Computed values

PBEsol run on Al2SnTe (I-42d) finished: Debye temperature from elastic constants = 252.0 K
PBEsol run on Hg2PbSiP4 (I-4) finished: theoretical VBM–CBM gap = 0.00 eV
r²SCAN run on Ta2Ru (P-3m1) finished: average volume per atom = 16.3 A^3/atom
rev-vdW-DF2 run on ZrPt2S4Se2 (P3m1) finished: median optical transition energy E_med = 2.157 eV
r²SCAN0 run on GeSiO4 (I41md), +1.5% biaxial strain in the (001) plane finished: theoretical minimum direct energy gap = 6.370 eV
LDA run on Lu3In3Se2S4 (P1) (remark: doubtful: it includes the strain energy of another functional's geometry) finished: formation energy per atom = -1.37 eV atom⁻¹
r²SCAN+rVV10 run on Co3Sn2AgIn2 (R3m), on the lattice of Co3Ni2AgIn2 finished: net magnetic moment μ = 0.21 μB/atom
r²SCAN run on Ti6CoAg (I4/mmm) finished: crystallographic density Dx = 5.905 g/cm3, average distance from each atom to its closest neighbor = 2.726 angstrom, cell length a = 4.286 angstrom, cell length c = 13.90 angstrom, mean bond length between the Ag site and its 8 nearest neighbours = 2.697 angstrom
r²SCAN+D3(BJ) run on RuO4 (C2/c), +2% biaxial strain in the (001) plane finished: strain energy Es = 0.734 meV/atom, average in-plane normal stress (+ tensile, − compressive) = 0.618 GPa
PBEsol run on AgAuZnSiS4 (I-4) finished: average volume per atom = 20.2 A^3/atom
PBEsol+SOC run on Ag2Cu2O3 (I41/amd) finished: magnitude of the largest atomic orbital magnetic moment = 0.006 μB
HSE06 run on LiCrSe2 (R-3m) finished: net magnetic moment μ = 0.75 μB/atom
r²SCAN run on In13C2 (R-3m) finished: N(E) within ~0.4 eV of EF = 0.321 states/eV per atom
r²SCAN run on TaW2Ga (Ama2), on the lattice of TaW2Sn finished: N(E) within ~0.2 eV of EF = 0.367 states/eV per atom
LDA run on V3Mo2 (R-3m) finished: N(E) within ~0.2 eV of EF = 0.854 states/eV per atom
PET-MAD-S 1.6 (machine-learned potential) run on Cd2Al3GaSe8 (C2) finished: formation energy per atom = -0.92 eV atom⁻¹
AM05+U run on HoKSe2 (R-3m), on the lattice of HoTlSe2 (remark: doubtful: the run may have ended in a false, metastable or unconverged electronic or spin state) finished: net magnetic moment μ = 0.97 μB/atom
PBEsol run on BeMg3Te4 (P-4m2) finished: hole effective mass (harmonic mean over directions) = 0.395 mₑ
GW (G0W0@PBE) run on YScGaN3 (Imm2), at 10 GPa finished: theoretical minimum direct energy gap = 2.356 eV
PBEsol run on Zr2Co6B (Fm-3m) finished: net magnetic moment μ = 0.26 μB/atom
HSE06+D3 run on C6H2B2Cl2O4 (P-1), at 4 GPa finished: maximum first-shell C–neighbour separation r_max = 1.388 angstrom, change in cell volume = -19.25 %
PBEsol run on Ti5VC2 (Pm) finished: average volume per atom = 13.7 A^3/atom
HSE06 run on In4AlN3As2 (Cm), -2% uniaxial strain along [010] finished: N(E) within ~0.2 eV of EF = 0.060 states/eV per atom, strain energy Es = 2.839 meV/atom, uniaxial normal stress (compression negative) = -2.379 GPa
HSE06 run on Ni2CuAl4 (I4/mmm) finished: formation energy per atom = -0.21 eV atom⁻¹
r²SCAN run on NbCo2Pt (Fm-3m) finished: crystallographic density Dx = 12.11 g/cm3, average distance from each atom to its closest neighbor = 2.624 angstrom, cell length a = 6.060 angstrom, mean bond length between the Pt site and its 8 nearest neighbours = 2.624 angstrom
SevenNet-0 (machine-learned potential) run on Ti4N3 (I4/mmm) finished: formation energy per atom = -1.65 eV atom⁻¹
HSE06 run on SrNb2O6 (Pmma) finished: E_onset (α = 10 μm⁻¹) = 4.452 eV, reflectance at 589 nm = 14.77 %, index of refraction n for 589 nm light = 2.248, extinction coefficient at 589 nm = 0.000, index of refraction n for 193 nm light = 2.106, extinction coefficient at 193 nm = 1.312
PBEsol run on RbCdSbCl6 (P312), +2.4% biaxial strain in the (0001) plane, other dimensions held finished: strain energy Es = 4.295 meV/atom, average in-plane normal stress (+ tensile, − compressive) = 0.997 GPa
PBEsol run on CuAg3Au3In3 (P3m1) finished: N(E) within ~0.2 eV of EF = 0.349 states/eV per atom
GW (G0W0@HSE06) run on Zr2N2O (I4/mmm), +1% biaxial strain in the (100) plane finished: theoretical VBM–CBM gap = 3.20 eV
optB88-vdW run on Ti4FeCu3 (P4/mmm) finished: N(E) within ~0.2 eV of EF = 1.024 states/eV per atom, spin polarisation of the electronic states near the Fermi level = 7.12 %, highest spin moment of any atom = 0.686 μB
PET-MAD-S 1.6 (machine-learned potential) run on AgAlSe2 (P-4m2), +1.5% biaxial strain in the (001) plane finished: average volume per atom = 24.8 A^3/atom [measured: unstrained AgAlSe2 (I-42d): volume 23.83 Å³/atom (diffraction)]